With PET-OMat-S (machine-learned potential), we obtain for Co10NiAg in P3m1 a volume of 11.5 Å³/atom.
With PET-OMat-S (machine-learned potential), we obtain for HfV in P-6m2 (pressure: 10 GPa) a volume of 17.0 Å³/atom.
As measured, NbC (Fm-3m) at ambient pressure has a volume of 11.16 Å³/atom (diffraction). Calculations on rock-salt NbC in Fm-3m (at 3 GPa) with BLYP yield a volume of 11.6 Å³/atom.
With DFT (PBEsol), we obtain for GeNiSi in F-43m (under biaxial strain of +1% in the (001) plane) a volume of 14.3 Å³/atom.
Experimentally, MoS2 (R3m) has a volume of 17.68 Å³/atom (diffraction). With DFT-LDA, we obtain for MoS2 in R-3m a volume of 16.5 Å³/atom.
As measured, unstrained CoFe (Pm-3m) has a volume of 11.66 Å³/atom (diffraction). Calculations on CoFe in R-3m (-1.5% uniaxial deformation along [0001]) with MEAM (force field) yield a volume of 11.5 Å³/atom.
Calculations on TiTaAlC in P-6m2 (pressure: 8 GPa) with DFT (PBEsol) yield a volume of 13.2 Å³/atom.
Experimentally, Te2Ta2O9 (P21/c) has a volume of 14.55 Å³/atom (diffraction). Calculations on Te2Ta2O9 in Fdd2 with DFT (PBEsol) yield a volume of 13.8 Å³/atom.
With MACE-MPA-0 (machine-learned potential), we obtain for SrPbHf2O6 in Pmm2 a volume of 14.4 Å³/atom.
Calculations on Cd5Zn2SSe6 in R3m with Stillinger-Weber (force field) yield a volume of 25.7 Å³/atom.
With DFT (PBE), we obtain for YAl2GaN4 in I4/mmm a volume of 10.8 Å³/atom.
Calculations on W2Mo3 in C2/m (+1.5% uniaxial deformation along [100]) with DFT (PBEsol) yield a volume of 15.6 Å³/atom.
With PBE+D4, we obtain for Al5Ga3N8 in P-4 (-2.4% biaxial strain in the (100) plane) a volume of 10.5 Å³/atom.
With MACE-MPA-0 (machine-learned potential), we obtain for In4P3As in Amm2 (+1% uniaxial deformation along [001]) a volume of 27.4 Å³/atom.
With SevenNet-l3i5 (machine-learned potential), we obtain for Ga5AlN6 in Cm a volume of 11.5 Å³/atom.
With DFT-LDA, we obtain for IrAl2 in P4/mmm (+1.5% uniaxial deformation along [110]) a volume of 16.7 Å³/atom.
With DFT-LDA, we obtain for BaSrO2 in R-3m a volume of 18.4 Å³/atom.
Calculations on Sc3AlO6 in R3 with DFT (PBEsol) yield a volume of 10.7 Å³/atom.
With PBE+D3(BJ), we obtain for Sn2Cu in Fm-3m a volume of 21.9 Å³/atom.
Calculations on CdMnTe2 in Cm (+2.4% uniaxial deformation along [010]) with DFT (PBEsol) yield a volume of 31.9 Å³/atom.
With DFT (PBE), we obtain for monoclinic Cr3Se4 in C2/m (+1.6% uniaxial deformation along [010]) a volume of 20.1 Å³/atom.
With r2SCAN meta-GGA, we obtain for LiNbS3 in R3c (-4.5% biaxial strain in the (0001) plane) a volume of 18.4 Å³/atom.
Calculations on ZrWN in Cm with DFT (PBEsol) yield a volume of 13.5 Å³/atom.
With DFT (PBE), we obtain for TaNbC in P3m1 (+1.5% uniaxial strain along [0001]) a volume of 14.2 Å³/atom.